Zn2AsP in Pca21, temperature: 600, bands: hse06, carriers: electrons, doping: 19
functional: strained cells' levels (r2SCAN, without spin-orbit coupling)
deformation potential constant E1 for electrons: 2.1 eV

CaGeN2 in I-42d
functional: r2SCANh
cell volume per atom: 13.1 Å^3/atom

triclinic PbHfGeO5 in No. 2, temperature: 300
functional: r2SCAN
lattice thermal conductivity along the most conductive direction at 300 K (r2SCAN): 2.33 W/mK
direction-averaged phonon thermal conductivity of the isotopically pure crystal at 300 K from the Boltzmann transport equation with r2SCAN: 1.97 W/mK
four-phonon (4ph) share of scattering among the phonons responsible for heat transport at 300 K from the Peierls–Boltzmann equation in r2SCAN: 12.9 %
κ-weighted median phonon MFP (r2SCAN, BTE, 300 K): 3.9 nm
κph,a (300 K, r2SCAN BTE): 1.89 W/mK
component of the lattice thermal conductivity tensor along b at 300 K (DFT-r2SCAN, BTE): 1.88 W/mK

orthorhombic VFe9Co2Si4 in No. 65
functional: r2SCAN
D_calc: 7.41 g/cc
formation energy ΔEcp relative to the most competing phases: 32 meV atom⁻¹
atomization energy per atom: 4.95 eV per atom
density of states at the Fermi level: 0.62 per eV per atom

tetragonal AuAlSnTe4 in No. 82, temperature: 600, bands: hse06, carriers: holes, doping: 19
functional: strained cells' stresses (r2SCAN)
longitudinal elastic constant cl (input to AMSET): 52 GPa

orthorhombic AgSi2P3 in No. 44
functional: r2SCAN+rVV10
cell volume per atom: 19.2 Å^3/atom

rhombohedral ScRh(BO3)2 in No. 148
functional: first-order quasi-harmonic phonons in HSE06 (with r2SCAN's k-mesh correction)
HSE06 volume at 300 K including vibrational effects: 9.57 Å^3/atom
proportion of the positive thermal expansion contribution cancelled by negative-Grüneisen phonons at 300 K in HSE06: 1 %
αa(300 K) from HSE06: 1.5 ppm/K
b-axis CTE (HSE06, 300 K): 1.5 ppm/K
thermal expansion coefficient along the c axis at 300 K (HSE06): 9.8 ppm/K
minimum linear thermal expansion coefficient over all directions at 300 K (HSE06): 1.5 ppm/K

orthorhombic Mg2In2O5 in No. 63
functional: HSE06
formation energy from the elements: -2.06 eV per atom

monoclinic NaGeTaO5 in No. 15
functional: r2SCAN+rVV10
compression modulus: 94 GPa

monoclinic In2Se3 in No. 9, temperature: 600, bands: hse06, carriers: electrons, doping: 19
functional: phonons at Γ and the response to a field (r2SCAN+rVV10)
static dielectric constant used in AMSET: 22.9
effective POP energy: 16 meV

rhombohedral Li2O2 in No. 160
functional: HSE06
calculated band gap: 4.07 eV
experiment: Li2O2 (P63/mmc): optical gap = 3.0 eV (powder, 295 K, UV/Vis diffuse reflectance)

orthorhombic Ba2Sc2O5 in No. 55
functional: DD-RSH-CAM with spin-orbit coupling
calculated difference between the lowest direct and fundamental band gaps (E_dir − Eg) in DD-RSH-CAM: 0.14 eV